Simulation summary

At the PBEsol level, AlTaO4 (C2/m, monoclinic) (biaxially strained by -3.6% in the (001) plane) shows a lattice constant a of 11.73 Å, a lattice constant b of 3.649 Å, a lattice constant c of 6.600 Å, a density of 6.700 g/cm³, a mean distance to the nearest neighbour of 1.826 Å and a shortest distance from O to its first shell of neighbours of 1.778 Å. In the lab, AlTaO4 (C2/m) shows a = 12.135, b = 3.776, c = 6.449 Å (database entry for the structure in Z. Anorg. Allg. Chem. 596, on the paper's own axes). In the lab, unstrained AlTaO4 (alumotantite, Pbcn) shows a density of 7.47 g/cm³.